| Crystal | Space group | Case | Theory | V/N [Å³ per atom] | observed |
|---|---|---|---|---|---|
| LaMn2SbAs | Cmcm | - | DFT-PBEsol | 19.3 | - |
| Sc3CuIn2 | P4/mmm | - | DFT-HSE06 | 20.7 | - |
| AlB2-type CrB2 | P6/mmm | - | HISS | 7.9 | volume 7.82 Å³/atom (diffraction) |
| Na3Sr3AsSb2 | P-62m | - | PET-OMat-S (machine-learned potential) | 31.0 | - |
| Mg2PdAuAl | C2/c | - | MACE-MPA-0 (machine-learned potential) | 18.4 | - |
| Ba4RhAsBrCl | P2/m | - | SevenNet-0 (machine-learned potential) | 36.7 | - |
| In4AlN5 | I-4m2 | - | DFT-PBEsol | 14.3 | - |
| ScZrN | P-6m2 | - | MS1 | 16.0 | - |
| Ta4Nb4Ni3Pd | I4mm | - | MACE-MPA-0 (machine-learned potential) | 16.1 | - |
| Al2NP | Pmc21 | -1% biaxial strain in the (010) plane | DFT-PBEsol | 14.6 | - |
| Sb3GaS4Te2 | Cm | - | r2SCAN+D3(BJ) | 26.5 | - |
| TiHfZr2 | Cmmm | - | optB86b-vdW | 21.1 | - |
| KRb2BP2 | I4/mmm | - | DFT-PBEsol | 34.6 | - |
| In6AlAs6Sb | R3m | under 2 GPa | HISS+SOC | 27.1 | - |
| MgCd2HgTe4 | P3m1 | - | r2SCAN+D3(BJ) | 34.4 | - |
| Ba4Pt2ZnCuSb4 | Imm2 | - | DFT-r2SCAN | 30.1 | - |